Computed values

Compound; Space group; Case; Functional; Remark; Result; observed
TaO2F; P4_2/mmc; at 4.5 GPa; PBE; -; "lattice constant a 3.943 Å; lattice constant c 7.717 Å; density 6.419 g/cm³; mean distance to the nearest neighbour 1.950 Å"; -
TlPbI3; Pm-3m; -; r²SCAN; -; "lattice constant a 6.285 Å; density 5.301 g/cm³; mean distance to the nearest neighbour 3.403 Å"; TlPbI3 (Cmcm): density 6.39 g/cm³ (single crystal)
ordered In0.75Ga0.25As; Amm2; at 4 GPa; PBE; -; "lattice constant a 4.201 Å; lattice constant b 8.420 Å; lattice constant c 11.90 Å; density 5.630 g/cm³; mean distance to the nearest neighbour 2.533 Å; shortest distance from In to its first shell of neighbours 2.585 Å"; -
Sr3Fe2O5Br2; I4/mmm; +0.5% biaxial strain in the (001) plane; PBE+D3(BJ); not the ground state; "lattice constant a 3.937 Å; lattice constant c 25.43 Å; density 5.177 g/cm³; mean distance to the nearest neighbour 2.308 Å; shortest distance from Sr to its first shell of neighbours 2.534 Å; longest distance from Sr to its first shell of neighbours 2.867 Å"; unstrained Sr3Fe2O5Br2 (I4/mmm): a = 3.96, c = 25.425 Å (powder XRD)